Calculated properties

- Rb2InH5 (No. 123): DFT-HSE06 computed Eg^dir 2.659 eV, directionally averaged hole effective mass (harmonic mean) 0.795 m0
- Sc2Si4O11 (No. 2), [100] axis strained uniaxially by +1.6%: evGW@r²SCAN computed band-gap energy 8.28 eV
- WSSe (P-6m2), +0.5% biaxial strain in the (0001) plane: GFN1-xTB (tight binding) (remark: doubtful: it relaxed to a cell whose proportions differ from the given one's by over 8%) directionally averaged hole effective mass (harmonic mean) 1.153 m0, ΔE vs. the undeformed cell 0.606 meV/atom, average in-plane normal stress (+ tensile, − compressive) 1.077 GPa
- ZrTiFe2Ir2Si2 (No. 115): revTPSS computed band-gap energy 0.00 eV
- GaAlSe2 (No. 187), -3% equibiaxial strain in (0001): HSE06+D3 computed band-gap energy 2.18 eV
- C8H14O4 (No. 1), P = 1.5 GPa: PET-OMAD-S+D3(BJ) (machine-learned potential) atomic volume 7.2 Å^3/atom; vs measured: C8H14O4 (P1) at ambient pressure: volume 8.53 Å³/atom (296 K, diffraction)
- C2H9N4O4P (Cc), at 3 GPa: HSE06+D3 (remark: doubtful) directionally averaged hole effective mass (harmonic mean) 5.008 m0
- Y2Pt2O5 (P42/m): PET-OMat-S (machine-learned potential) Voigt–Reuss–Hill shear modulus 43.61 GPa, VRH Young's modulus 118.7 GPa, C11 201.1 GPa, C12 91.56 GPa, C13 104.5 GPa, C33 300.1 GPa